First-principles data

PBE run on rutile MgF2 [P42/mnm], -0.8% uniaxial strain along [110] finished: hole mass (harmonic mean over directions) = 3.060 m_e, energy relative to the unstrained cell = 0.554 meV/atom, uniaxial stress, positive in tension = -1.459 GPa
SevenNet-l3i5 (machine-learned potential) run on ordered CaZr0.5Hf0.5O3 [P4/mmm, No. 123] finished: bulk modulus = 163 GPa
PBEsol run on Ag5Pb2O6 [P-31m], +4.5% shear strain between [0001] and [11-20] finished: density of states within about 0.4 eV of the Fermi level = 0.110 states/eV per atom, energy relative to the unstrained cell = 0.826 meV/atom, shear stress = 0.397 GPa
PBE run on VW4N5 [P-6m2, No. 187], (0001) biaxial strain, ε = -1.5% finished: density of states within about 0.2 eV of the Fermi level = 0.452 states/eV per atom, energy relative to the unstrained cell = 9.820 meV/atom, mean in-plane stress, positive in tension = -10.67 GPa
r²SCAN+D3(BJ) run on ordered In0.25Ga0.75Se0.625S0.375 [P3m1, No. 156], (0001) biaxial strain, ε = -0.75% finished: calculated band gap = 1.28 eV
PBE run on alpha-molybdenum disilicide [I4/mmm, No. 139], (110) biaxial strain, ε = -1.5% (remark: without LO-TO splitting) finished: highest zone-center phonon frequency = 450 cm-1; vs experiment: unstrained MoSi2 (I4/mmm): highest zone-centre phonon = 440 cm⁻¹ (Raman scattering)
PET-OMat-S+D3(BJ) (machine-learned potential) run on ScCl3 (scandium chloride) [R-3, No. 148], (0001) biaxial strain, ε = +4.5% finished: lowest optical phonon at the zone centre (negative if imaginary) = 71.75 cm⁻¹
PBEsol run on MnNiCl4, two-dimensional (2D) nanosheet finished: net magnetic moment = 1.17 μB/atom